LiFe(AsO4)(OH) (P-1): theory against experiment

Volume. Calculations give 10.43 Å³/atom with r²SCAN+U, 10.28 Å³/atom with r²SCAN+U+rVV10 and 10.25 Å³/atom with r²SCAN+rVV10. In the lab it is 10.33 Å³/atom (120 K, diffraction).